Formula & Space group & Case & Theory & Result & expt. \\
\hline
WSSe & P-3m1 & - & optB88-vdW & calculated E_gap 0.86 eV & WSSe (P3m1): optical gap = 1.9 eV (film, 1 layer, 0 K, photoluminescence) \\
Sn3Si4C3Ge4 & R3m & at 4 GPa & LDA & electronic DOS in a window of about ±0.4 eV centered on the Fermi energy 0.290 states/eV per atom & - \\
rock-salt LaS & Fm-3m & +2% biaxial strain in the (001) plane & PBE & ρ 5.400 g/cm3; average nearest-neighbor distance 2.925 angstrom; min. La–1NN distance 2.925 angstrom; longest La–neighbour distance in the first coordination sphere 2.998 angstrom; lattice strain perpendicular to the (001) planes -0.472 % & unstrained LaS (Fm-3m): density = 5.75 g/cm³ (293 K) \\
ScTaPd6 & P4/mmm & +4.5% uniaxial strain along [001] & PBEsol & average strain perpendicular to the loading direction -1.279 % & - \\
TiZn3 intermetallic & Pm-3m & on the lattice of VZn3 & PBEsol & incompressibility 159 GPa & - \\
beta-Co & - & spins ferromagnetic & PBEsol & average volume per atom 10.4 A^3/atom & Co (Fm-3m): volume = 11.13 Å³/atom (291 K, diffraction) \\
ordered CuAl0.5Ga0.5O2 & P-31m & - & PBE+D4 & CBM effective mass 0.55 m_0 & - \\
tungsten niobium vanadium silicide (WNbVSi6) & P2 & -2.4% uniaxial strain along [001] & PBE & a 4.660 angstrom; lattice parameter b 6.520 angstrom; lattice constant c 4.577 angstrom; ρ 6.769 g/cm3; average nearest-neighbor distance 2.519 angstrom; min. Nb–1NN distance 2.585 angstrom & - \\